Computed values

According to r²SCAN, Cd2 O1 S1 (space group P4/mmm) (+1% equibiaxial strain in (110), other strain components zero) has an E$_{strained}$ − E$_{unstrained}$ of 2.395 meV/atom and an average in-plane stress (σ$_{xx}$ + σ$_{yy}$)/2 (tensile > 0) of 2.226 GPa.
According to r²SCAN, YSc4N5 (space group C2/m) (+2% biaxial strain in the (001) plane) has a maximum distance from N to its first-shell neighbors of 2.396 Å and a lattice strain Δd/d$_0$ of the (001) planes of -0.956 %.
According to GGA-PBE, CuPt-ordered In$_{0.5}$Ga$_{0.5}$P ((0001) biaxial strain, ε = +0.75%) has a lattice strain Δd/d$_0$ of the (0001) planes of -0.360 %.
According to PBE+D3(BJ), Lu1 Nb1 Se6 (space group Pm) (external pressure of 1 GPa) has a mean atomic volume of 21.8 Å³/atom.
According to GGA-PBE, I6 In1 Li2 Lu1 (space group Fm-3m) has a mass per unit volume of 3.619 g/cm^3, a mean distance to the closest neighbouring atom of 3.287 Å, a unit-cell edge length a of 12.50 Å and a mean Lu-site bond distance (CN = 6) of 2.962 Å.
At the RPBE level, Mg1 N4 Si2 Zn1 (space group Pc) (uniaxially strained by +2.4% along [010]) shows an effective mass of electrons of 0.33 m₀.
At the LDA level, orthorhombic TiNiSi (+2% equibiaxial strain in (001), other strain components zero) shows a theoretical bandgap energy of 0.00 eV.
According to GGA-PBE, GeSi5 (space group P3m1) (+1% uniaxial strain along [0001]) has a theoretical lowest direct bandgap of 1.215 eV.
At the GGA-PBEsol level, B4 Mn1 Nb1 (space group Pmmm) shows a unit-cell edge length a of 3.047 Å, a unit cell dimension b of 3.165 Å, a c of 5.207 Å, a mass per unit volume of 6.319 g/cm^3 and a mean distance to the closest neighbouring atom of 1.922 Å.
At the GGA-PBE level, C5 Nb8 (space group R-3m) shows an E$_{form}$ of -0.59 eV per atom.
According to GGA-PBEsol, Si2 Ta1 Zr1 (space group Pmmn) has a mean atomic volume of 16.7 Å³/atom.
According to GGA-PBEsol, Ca1 Co1 Ni1 P2 (space group I-4m2) has a mean atomic volume of 13.7 Å³/atom.
According to r2SCAN+rVV10, half-Heusler TiCoAs (remark: without LO-TO splitting) has an ω$_{max}$(Γ) of 296 cm⁻¹.
According to AM05, CdHgPCl (space group P3m1) has an E$_{form}$ of -0.20 eV per atom.
At the CHGNet 0.3.0+D3(BJ) (machine-learned potential) level, Ruddlesden-Popper barium orthostannate ((001) biaxial strain, ε = -2.4%) shows an E$_{strained}$ − E$_{unstrained}$ of 9.959 meV/atom and an average in-plane stress (σ$_{xx}$ + σ$_{yy}$)/2 (tensile > 0) of -4.623 GPa.
According to LDA, GeTaCSn (space group P3m1) has a D(E) averaged from about 0.2 eV below to about 0.2 eV above E$_F$ of 0.510 states/eV per atom and a ⟨v$_F$⟩ of 4.374 10⁵ m/s.
According to GGA-PBE, Ge1 Si1 Ta1 Ti1 (space group Pm) (with the lattice vectors of ZrTiSiGe) has a D(E) averaged from about 0.2 eV below to about 0.2 eV above E$_F$ of 0.604 states/eV per atom.
According to LDA, Al2 La1 O6 Ti1 (space group I-42m) has a maximum spin magnetic moment on a single atom of 1.010 Bohr magnetons.
At the GGA-PBEsol level, Al2 O6 Sr1 Ti1 (space group R32) shows a direction-averaged hole mass m$_h$ (harmonic mean) of 1.352 m₀.
According to r²SCAN, Hf3 Sb2 W3 (space group R32) has a D(E) averaged from about 0.2 eV below to about 0.2 eV above E$_F$ of 0.394 states/eV per atom.
According to GGA-PBE, BaTiO3 (space group Amm2) (-4.5% biaxial strain in the (010) plane) has a maximum distance from Ba to its first-shell neighbors of 2.972 Å and a lattice strain Δd/d$_0$ of the (010) planes of 2.246 %.
According to PBEsol+SOC, Cu3 Ni3 Sn2 (space group Pm) (uniaxially strained by +2% along [100]) has a D(E) averaged from about 0.2 eV below to about 0.2 eV above E$_F$ of 0.508 states/eV per atom.
According to r²SCAN, O8 P4 Zr7 (space group P-1) (uniaxially strained by +1% along [010]) has an E$_{strained}$ − E$_{unstrained}$ of 0.488 meV/atom and a σ$_{uniaxial}$ (tensile > 0) of 1.042 GPa.
At the GGA-PBE level, ordered W$_{0.75}$Mo$_{0.25}$O$_3$ (space group P4mm) (+1.6% equibiaxial strain in (001), other strain components zero) shows an average in-plane stress (σ$_{xx}$ + σ$_{yy}$)/2 (tensile > 0) of 7.513 GPa.
In the lab, ZrSi2 (Cmcm) shows a volume of 16.71 Å³/atom (diffraction). According to r²SCAN, ZrSi$_2$ (zirconium disilicide) (space group Fm-3m) has a mean atomic volume of 20.7 Å³/atom.
As measured, AlSb (F-43m) has a volume of 28.86 Å³/atom (diffraction). At the r²SCAN level, wurtzite AlSb (space group P63mc) shows a mean atomic volume of 29.5 Å³/atom.
According to r²SCAN, Ge2 O8 Si1 Zr1 (space group Imm2) (external pressure of 4 GPa) has a unit-cell edge length a of 6.211 Å, a unit cell dimension b of 6.390 Å, a c of 5.873 Å, a mass per unit volume of 5.593 g/cm^3, a mean distance to the closest neighbouring atom of 1.838 Å and a mean Zr-site bond distance (CN = 6) of 2.040 Å.
At the PET-OMat-S+D3(BJ) (machine-learned potential) level, In3GaSe2S2 (space group P3m1) (+3% biaxial strain in the (0001) plane) shows a mean atomic volume of 27.7 Å³/atom.
According to MACE-MPA-0 (machine-learned potential), β-tin nitride (space group P6$_3$/m) (P63 starting geometry) has a relative total energy (P63/m phase taken as zero) of 0.00 meV/atom.
According to PET-MAD-S 1.6 (machine-learned potential), Cu3In (space group Pm-3m) (on the lattice of Cu3Ge) has a G$_{Hill}$ of 73.02 GPa, a Young's modulus (Voigt–Reuss–Hill average) of 194.0 GPa, an elastic modulus C$_{11}$ of 241.0 GPa, an elastic modulus C$_{12}$ of 162.1 GPa, an elastic modulus C$_{44}$ of 110.1 GPa and an isotropic Poisson ratio (VRH) of 0.328.
At the GGA-PBE level, MgGeN$_2$ (magnesium germanium nitride) (space group R3m) ((0001) biaxial strain, ε = +1%) shows an E$_{strained}$ − E$_{unstrained}$ of 2.260 meV/atom and an average in-plane stress (σ$_{xx}$ + σ$_{yy}$)/2 (tensile > 0) of 2.932 GPa.
According to GGA-PBE, Hf1 O6 Pb2 Zr1 (space group P4mm) ((100) biaxial strain, ε = -1%) has an effective mass of electrons of 0.31 m₀.